First-principles data

When CsBa₂Al₂H₁₁ (space group I4/mmm, #139) is calculated with r²SCAN, the highest vibration at Γ, without the longitudinal shift is 1770 cm⁻¹, the frequency of the strongest infrared line is 806 cm⁻¹, the share of the strongest infrared line in the strength of all is 34 %, the strength of the strongest infrared line is 10178 km/mol per formula unit and the strength per volume of all the infrared lines is 124.22 km/mol per Å³. When BaCd₂As₂ (space group I4/mmm, #139) is calculated with r²SCAN, the highest vibration at Γ, without the longitudinal shift is 169 cm⁻¹, the lowest optical vibration is 49 cm⁻¹ and the frequency of Ba in step with its own copies is 50 cm⁻¹. When CaCu2Si2 (space group I4/mmm) is calculated with r²SCAN, the highest vibration at Γ, without the longitudinal shift is 404 cm⁻¹, the lowest optical vibration is 107 cm⁻¹ and the root-mean-square frequency of the vibrations is 228 cm⁻¹. When LaNbO4 (C2/c) is measured, the highest zone-centre phonon is 803 cm⁻¹ (at room temperature, by Raman spectroscopy, on a polycrystal). When t-LaNbO₄ is calculated with r²SCAN, the highest vibration at Γ, without the longitudinal shift is 807 cm⁻¹, the strongest Raman line between 700 and 1400 cm⁻¹ is 807 cm⁻¹, the scattering efficiency of the strongest Raman line between 700 and 1400 cm⁻¹ is 295.6 10⁻⁹ per cm and steradian, the scattering efficiency of all the Raman lines between 700 and 1400 cm⁻¹, longitudinal ones aside is 295.6 10⁻⁹ per cm and steradian and the share of the strongest Raman line between 700 and 1400 cm⁻¹ in the spectrum's area is 24 %. When RbBaAlF₆ (space group F4̄3m, #216) is calculated with r²SCAN, the highest vibration at Γ, without the longitudinal shift is 605 cm⁻¹, the frequency of the strongest infrared line is 605 cm⁻¹, the share of the strongest infrared line in the strength of all is 54 %, the strength of the strongest infrared line is 1118 km/mol per formula unit and the strength per volume of all the infrared lines is 15.11 km/mol per Å³. When Li₂Nb₃Si₄ (space group Amm2, #38) is calculated with r²SCAN, the highest vibration at Γ, without the longitudinal shift is 560 cm⁻¹, the lowest optical vibration is 154 cm⁻¹ and the root-mean-square frequency of the vibrations is 329 cm⁻¹. We ran r2SCAN+rVV10 on ordered BiBr₁.₅Cl₁.₅ (space group P3̄1m, #162) and found that its highest vibration at Γ, without the longitudinal shift is 243 cm⁻¹, its strongest Raman line between 120 and 400 cm⁻¹ is 173 cm⁻¹, its scattering efficiency of the strongest Raman line between 120 and 400 cm⁻¹ is 742.5 10⁻⁹ per cm and steradian, its scattering efficiency of all the Raman lines between 120 and 400 cm⁻¹, longitudinal ones aside is 1413.7 10⁻⁹ per cm and steradian and its share of the strongest Raman line between 120 and 400 cm⁻¹ in the spectrum's area is 35 %. We ran r²SCAN on Mg2TaN3 (space group C2/c) and found that its highest vibration at Γ, without the longitudinal shift is 763 cm⁻¹. When VO₂F (space group P2₁/m, #11) is calculated with r2SCAN+rVV10, the highest vibration at Γ, without the longitudinal shift is 1046 cm⁻¹, the strongest Raman line between 120 and 400 cm⁻¹ is 148 cm⁻¹, the scattering efficiency of the strongest Raman line between 120 and 400 cm⁻¹ is 838.1 10⁻⁹ per cm and steradian, the scattering efficiency of all the Raman lines between 120 and 400 cm⁻¹, longitudinal ones aside is 2232.7 10⁻⁹ per cm and steradian and the share of the strongest Raman line between 120 and 400 cm⁻¹ in the spectrum's area is 22 %. We ran r²SCAN on ThTiO₄ (space group I4₁/a, #88) and found that its highest vibration at Γ, without the longitudinal shift is 755 cm⁻¹, its strongest Raman line between 120 and 400 cm⁻¹ is 314 cm⁻¹, its scattering efficiency of the strongest Raman line between 120 and 400 cm⁻¹ is 269.6 10⁻⁹ per cm and steradian, its scattering efficiency of all the Raman lines between 120 and 400 cm⁻¹, longitudinal ones aside is 847.4 10⁻⁹ per cm and steradian and its share of the strongest Raman line between 120 and 400 cm⁻¹ in the spectrum's area is 21 %. When BaCaLaH7 (space group P3m1) is calculated with r²SCAN, the highest vibration at Γ, without the longitudinal shift is 1100 cm⁻¹, the frequency of the strongest infrared line is 513 cm⁻¹, the share of the strongest infrared line in the strength of all is 36 %, the strength of the strongest infrared line is 9602 km/mol per formula unit and the strength per volume of all the infrared lines is 184.35 km/mol per Å³. We ran r²SCAN on Cs₃MgIBr₄ (space group I4/mcm, #140) and found that its highest vibration at Γ, without the longitudinal shift is 316 cm⁻¹, its frequency of the strongest Raman line is 160 cm⁻¹, its scattering efficiency of the strongest Raman line above 50 cm⁻¹ is 40.6 10⁻⁹ per cm and steradian, its scattering efficiency of all the Raman lines above 50 cm⁻¹, longitudinal ones aside is 94.5 10⁻⁹ per cm and steradian and its share of the strongest Raman line in the spectrum's area is 43 %. We ran r²SCAN on chalcopyrite AgAlS₂ and found that its highest vibration at Γ, without the longitudinal shift is 441 cm⁻¹, its frequency of the strongest infrared line is 441 cm⁻¹, its share of the strongest infrared line in the strength of all is 38 %, its strength of the strongest infrared line is 563 km/mol per formula unit and its strength per volume of all the infrared lines is 17.31 km/mol per Å³. We ran r2SCAN+rVV10 on BaCd₂Sb₂ (space group P3̄m1, #164) and found that its highest vibration at Γ, without the longitudinal shift is 139 cm⁻¹, its lowest optical vibration is 42 cm⁻¹ and its frequency of Ba in step with its own copies is 80 cm⁻¹. We ran r2SCAN+rVV10 on SnBr₂ (space group Pnma, #62) and found that its highest vibration at Γ, without the longitudinal shift is 179 cm⁻¹, its frequency of the strongest Raman line is 145 cm⁻¹, its scattering efficiency of the strongest Raman line above 50 cm⁻¹ is 2351.0 10⁻⁹ per cm and steradian, its scattering efficiency of all the Raman lines above 50 cm⁻¹, longitudinal ones aside is 5903.3 10⁻⁹ per cm and steradian and its share of the strongest Raman line in the area of all above 50 cm⁻¹, longitudinal ones aside is 40 %. We ran r²SCAN on SrMg₄Sn₄ (space group P4/mmm, #123) and found that its highest vibration at Γ, without the longitudinal shift is 231 cm⁻¹, its lowest optical vibration is 54 cm⁻¹ and its frequency of Sr in step with its own copies is 75 cm⁻¹.